Simulation summary

Compound; Symmetry; System; Functional; ΔHf [eV per atom]; lab value
Pd8GeTe2; No. 167; spin-paired calculation; r2SCAN; -0.35; -
Fe5Co2; No. 166; -; OFR2; -0.08; -
Ba6Sb3O2; No. 139; -; rev-vdW-DF2; -1.69; -
Nd5Pd2O12; No. 12; -; r2SCAN; -2.60; -
Sr4SbI5; No. 12; -; r2SCAN+rVV10; -1.81; -
BaSn2Bi; No. 8; -; r2SCAN+rVV10; -0.55; -
MgGaF5; No. 15; -; r2SCAN; -3.26; -
BaInGeH; No. 156; -; r2SCAN; -0.57; -
La4MgMo2O12; No. 2; -; r2SCAN+U; -3.15; -
Na2NbO2(AsO4); No. 15; -; r2SCANh; -2.22; -
kyawthuite (BiSbO4); -; -; r2SCAN; -1.52; -
NpCo2Ge2; No. 139; -; r2SCAN; -0.45; -
YZr2Sn; No. 63; -; r2SCAN+rVV10; -0.56; -
LiGaSe2; No. 122; -; r2SCAN; -1.06; -
HfNiBe4; P-6m2; -; r2SCAN; -0.35; -
ZnSiBi2; I-42d; -; r2SCAN+rVV10; 0.22; -
KCdCl3; No. 62; spin-paired calculation; r2SCAN+rVV10; -1.73; KCdCl3 (Pnma): formation enthalpy -844.7 kJ/mol, or -1.751 eV/atom (298 K, quoted from Glushko's handbook)
MgBe2As2; No. 164; -; r2SCANh; -0.46; -
LuScO3; P63cm; -; r2SCAN; -3.81; -
ZnGaPS; No. 160; -; optB86b-vdW; -0.61; -
Ce2AlVO6; No. 14; -; r2SCAN+U; -3.43; -
Nb4InC2As; No. 187; -; r2SCAN; -0.64; -
ErNiGa4; No. 63; -; r2SCAN; -0.56; -
spinel Y2CdTe4; No. 227; -; r2SCAN; -1.36; -
PdSnF6; R-3; -; r2SCAN; -2.23; -
Bi2ScS4Br; No. 62; -; r2SCAN+rVV10; -1.04; -
Cd3In2S6; No. 8; -; r2SCAN+rVV10; -0.74; -
ZrBe2; No. 191; -; r2SCAN; -0.19; -
Li2TeCl6; No. 162; -; r2SCAN+rVV10; -1.38; -
Sc4AsTe3; No. 194; -; r2SCAN; -1.44; -
LaPdIn2; No. 63; -; r2SCAN; -0.77; -
CaZn2As2; No. 164; -; r2SCAN; -0.81; -